Calculated properties

1. triclinic Bi16FeGe16Te47 in P1, no. 1: r2SCAN+rVV10 mean atomic volume 33.6 Å³ per atom
2. hexagonal Mn5Si3 in P63/mcm, no. 193: r2SCAN mean atomic volume 12.6 Å³ per atom; vs measured: volume = 12.44 Å³/atom (diffraction)
3. cubic Sr3Ru4Ge4 in I-43m, no. 217: r2SCAN mean atomic volume 20.8 Å³ per atom
4. orthorhombic Rb2CrF8 in Pnma, no. 62: r2SCAN+rVV10 mean atomic volume 14.3 Å³ per atom
5. Mn5Co6Si in Immm: r2SCAN mean atomic volume 11.3 Å³ per atom
6. monoclinic Cd2Zn2Te3Se in C2, no. 5: r2SCAN+rVV10 mean atomic volume 29.6 Å³ per atom
7. tetragonal HfPdCu in I4mm, no. 107: r2SCAN mean atomic volume 15.9 Å³ per atom
8. orthorhombic BaV2O6 in C222, no. 21: r2SCAN+rVV10 mean atomic volume 15.5 Å³ per atom
9. rhombohedral Y3N2 in R-3m, no. 166: r2SCAN+rVV10 mean atomic volume 18.3 Å³ per atom
10. Bi2Se in P-3m1: rev-vdW-DF2 mean atomic volume 31.8 Å³ per atom
11. orthorhombic Mg2IrO4 in C2221, no. 20: r2SCAN mean atomic volume 10.9 Å³ per atom
12. hexagonal LaPd6Si4 in P-6m2, no. 187: r2SCAN mean atomic volume 15.8 Å³ per atom
13. tetragonal Cr8Ti7SnF48 in I4/mmm, no. 139: r2SCAN+U mean atomic volume 15.7 Å³ per atom
14. tetragonal TiCoPt in I4mm, no. 107: r2SCAN mean atomic volume 14.2 Å³ per atom
15. La2Ni4CuGe3 in P4mm: r2SCAN mean atomic volume 17.1 Å³ per atom
16. SrZnBi2 in I4/mmm: r2SCAN+rVV10 mean atomic volume 29.3 Å³ per atom
17. triclinic Li6MgNi7O16 in P-1, no. 2: r2SCAN mean atomic volume 8.8 Å³ per atom
18. tetragonal Be15GaSn16P32 in P-4, no. 81: r2SCAN mean atomic volume 20.1 Å³ per atom
19. rhombohedral Th2HgC in R3m, no. 160: r2SCAN mean atomic volume 24.3 Å³ per atom
20. orthorhombic HfTiTa2B4 in Pmm2, no. 25: r2SCAN mean atomic volume 11.5 Å³ per atom
21. alpha-SnS in Pnma, no. 62: rev-vdW-DF2 mean atomic volume 24.6 Å³ per atom; vs measured: volume = 24.31 Å³/atom (diffraction)
22. rhombohedral Li3Sc5Te8 in R-3m, no. 166: r2SCAN+rVV10 mean atomic volume 25.3 Å³ per atom
23. cubic Si(CN2)2 in Pn-3m, no. 224: r2SCAN mean atomic volume 20.9 Å³ per atom
24. trigonal Mg2Ga2Ti2O9 in P-3c1, no. 165, non-spin-polarized: HSE06 mean atomic volume 10.1 Å³ per atom
25. orthorhombic Np2IrZnGe2 in Pmc21, no. 26: r2SCAN mean atomic volume 20.4 Å³ per atom
26. triclinic Ca16Zr15RuO48 in P-1, no. 2: r2SCAN0 mean atomic volume 12.6 Å³ per atom
27. tetragonal Zr2Sb2H in P-4m2, no. 115: r2SCAN mean atomic volume 19.3 Å³ per atom
28. Sc15Ta16SbO64 in C2: r2SCAN mean atomic volume 11.7 Å³ per atom
29. Ca3Cu2Pb2As4 in P-3m1: r2SCAN mean atomic volume 24.4 Å³ per atom
30. tetragonal BaCaTe4 in I422, no. 97: r2SCAN+rVV10 mean atomic volume 35.1 Å³ per atom
31. Er4Zr3O12 in P-1: r2SCAN mean atomic volume 12.9 Å³ per atom
32. orthorhombic GdCuZn2 in Cmcm, no. 63: r2SCAN+rVV10 mean atomic volume 17.2 Å³ per atom